Na2PdC2 (P-3m1): theory against experiment

Lattice constant a
- calculated, DFT-LDA: 4.349 Å
- calculated, HSE: 4.481 Å
- calculated, r²SCAN: 4.432 Å
- calculated, GGA-PBEsol: 4.459 Å
- experiment: 4.464 Å (powder diffraction)

Highest zone-center phonon (calculated without LO-TO splitting)
- calculated, GGA-PBEsol: 1845 cm⁻¹
- calculated, DFT-LDA: 1878 cm⁻¹
- calculated, r²SCAN: 1886 cm⁻¹
- experiment: 1862 cm⁻¹ (powder, Raman)

Direct gap
- calculated, HSE12s: 1.85 eV
- calculated, HSE: 1.72 eV
- calculated, GLLB-SC: 2.47 eV
- calculated, r²SCAN+rVV10: 1.05 eV
- calculated, r²SCAN: 1.09 eV
- calculated, HSE06@PBE: 1.74 eV
- calculated, DFT-LDA: 0.76 eV
- calculated, GGA-PBEsol: 0.80 eV
- calculated, rMGGAC: 1.11 eV
- calculated, revPBE: 0.88 eV
- calculated, WC: 0.87 eV
- calculated, rSCAN: 1.06 eV
- calculated, GGA-PBE: 0.91 eV
- calculated, vdW-DF-cx: 0.89 eV
- experiment: 2.09 eV (smallest direct gap, powder, diffuse reflectance)

Lattice constant c
- calculated, GGA-PBEsol: 5.211 Å
- calculated, DFT-LDA: 5.175 Å
- calculated, r²SCAN: 5.244 Å
- calculated, HSE: 5.253 Å
- experiment: 5.267 Å (powder diffraction)
- experiment: 5.266 Å (powder diffraction)